Calculations on Zr2TiSe6 [P-3m1, No. 164] with GGA-PBEsol yield a density of electronic states g(E) within roughly 0.2 eV on either side of the Fermi level of 0.483 states/eV per atom.
With LDA, we obtain for ordered Ge0.8Sn0.2 [I-4m2, No. 119] (remark: without LO-TO splitting) a highest phonon wavenumber at q = 0 (without LO–TO splitting) of 278 cm-1.
In the lab, MgGeO3 (phase not stated) shows a formation enthalpy of -1208.3 kJ/mol (298 K). With GGA-PBEsol, we obtain for MgGeO3 ilmenite a ΔEf of -2.2 eV per atom.
Experiment gives As (R-3m) a volume of 21.30 Å³/atom (4 K, diffraction). With GGA-PBE, we obtain for simple cubic As an atomic volume of 20 A^3/atom.
With r2SCAN+D3(BJ)-ATM, we obtain for CuAlTi2O6 [R3, No. 146] (remark: doubtful) a relative permittivity εr (electronic contribution, averaged over directions) of 8.217 and a long-wavelength refractive index n∞ averaged over polarisation directions of 2.867.
With GGA-PBEsol, we obtain for ordered Mg0.6Cd0.4O [I4/mmm, No. 139] an electron effective mass of 0.23 m₀.
With HSEsol, we obtain for an ultrathin sheet of GaSe a calculated VBM–CBM gap of 2.8 eV.
Calculations on HfSiC2 [P3m1, No. 156] with GW (G0W0@PBE) yield a calculated Eg^dir of 1.653 eV.
Measurements on unstrained Ca3Mn2O7 (Cmc21) find a volume of 11.10 Å³/atom (298 K, diffraction). Calculations on Ruddlesden–Popper Ca3Mn2O7 [Cmc21, No. 36] ([001] axis strained uniaxially by +1.5%) with PET-OMat-S (machine-learned potential) yield an atomic volume of 12 A^3/atom.
Experimentally, unstrained In2O3 (corundum type, R-3c) has a band gap of 3.0 eV (approximate). Calculations on corundum-type In2O3 [R-3c, No. 167] (+2% equibiaxial strain in (0001)) with r²SCAN yield a calculated VBM–CBM gap of 1.3 eV.
Calculations on CsLiTa2O6 [Amm2, No. 38] with GGA-PBE yield a frequency of the lowest Γ-point optical mode (negative values denote imaginary frequencies) of -181.4 cm-1 and a relative permittivity εr (electronic contribution, averaged over directions) of 4.830.
Calculations on Ga6AlP3As4 [R3m, No. 160] ([11-20] axis strained uniaxially by -1.5%) with AM05 yield a calculated Eg^dir of 1.035 eV.
With LDA, we obtain for FeCo3 [Pm-3m, No. 221] a net spin moment of 1.3 μB/atom.
With GGA-PBEsol, we obtain for CuMnSb [I-4m2] an atomic volume of 18 A^3/atom.
With GGA-PBEsol, we obtain for SnHgSeTe [R3m, No. 160] a ΔEf of -0.2 eV per atom.
With GGA-PBE, we obtain for Co4HfZrSi4 [C2/m, No. 12] an atomic volume of 13 A^3/atom.
With GGA-PBEsol, we obtain for Hf2TiNb2N5 [R3m, No. 160] (remark: doubtful) a density of electronic states g(E) within roughly 0.2 eV on either side of the Fermi level of 0.354 states/eV per atom.
With GGA-PBE, we obtain for La4MgOS6 [P63mc, No. 186] a unit cell dimension a of 9.552 Å, a cell parameter along the c axis of 6.841 Å, a mass density of 4.843 g/cm³, a mean nearest-neighbour distance of 2.560 Å, a shortest bond length from S to its first coordination sphere of 2.573 Å and a longest S bond length in the first coordination shell of 2.999 Å.
Calculations on Fe2PtPd [Pmmm, No. 47] with SevenNet-0 (machine-learned potential) yield an arithmetic mean of the Voigt and Reuss shear moduli of 60.83 GPa, an E_Hill of 158.2 GPa, a Poisson's ratio (Hill) of 0.300, an isotropic aggregate VP of 4.144 km/s, a polycrystalline shear wave velocity of 2.214 km/s and an elastic Debye temperature θD of 306.8 K.
With GGA-PBE, we obtain for Si2CGe [P3m1, No. 156] (-3% equibiaxial strain in (0001)) (remark: doubtful) a strain-induced change in total energy of 18.42 meV per atom.
Calculations on ordered Cd0.8Mg0.2Te [Imm2, No. 44] with GGA-PBE yield a mass density of 5.194 g/cm³, a mean nearest-neighbour distance of 2.839 Å, a unit cell dimension a of 4.656 Å, a lattice parameter b of 23.25 Å, a cell parameter along the c axis of 6.570 Å and an average Mg-site bond length (4 nearest neighbors) of 2.818 Å.
With PET-MAD-S 1.6 (machine-learned potential), we obtain for ZnCdSc4Se8 [C2, No. 5] (remark: without LO-TO splitting) a highest phonon wavenumber at q = 0 (without LO–TO splitting) of 295 cm-1.
With GGA-PBEsol, we obtain for CoRu2 [Fm-3m, No. 225] (in the CoCu2 lattice) a calculated VBM–CBM gap of 0.0 eV.
With GGA-PBE, we obtain for Ru2CoPtSi8 [P2/m, No. 10] an atomic volume of 15 A^3/atom.
With revPBE, we obtain for Pb2ZrTiO6 [P4/mmm, No. 123] a calculated Eg^dir of 1.717 eV.
Calculations on Ge3N4 [P31c] (+1% uniaxial strain along [0001]) with GGA-PBE yield an average strain perpendicular to the loading direction of -0.229 %.
Experimentally, Mg0.25Zn0.75O (alloy, P63mc) has a band gap of 3.83 eV (film, optical absorption). Calculations on ordered Mg0.25Zn0.75O [Pm, No. 6] with HSEsol yield a calculated VBM–CBM gap of 2.8 eV.
With PBE0@PBE, we obtain for AlB3N4 [Pmm2, No. 25] (at 4 gigapascals) a calculated VBM–CBM gap of 4.2 eV.
With GGA-PBE, we obtain for ordered Sc0.5Al0.5N [P3m1, No. 156] a mass density of 4.149 g/cm³, a mean nearest-neighbour distance of 2.135 Å, a unit cell dimension a of 3.052 Å, a cell parameter along the c axis of 14.88 Å and an average Al-site bond length (6 nearest neighbors) of 2.102 Å.
Calculations on In5PAs2Sb2 [R3m, No. 160] ((0001) plane strained biaxially by +3%, remaining dimensions unchanged) with GGA-PBE yield a strain-induced change in total energy of 17.36 meV per atom and an average of the two in-plane principal stresses (tension taken as positive) of 2.733 GPa.
With MACE-MPA-0 (machine-learned potential), we obtain for MoCoAl10 [R-3, No. 148] a ΔEf of -0.2 eV per atom.
As measured, unstrained TiO2 (I41/amd) has a volume of 11.17 Å³/atom (diffraction). Calculations on anatase TiO2 [I41/amd] (-1% biaxial strain in the (100) plane) with r²SCAN yield an atomic volume of 11 A^3/atom.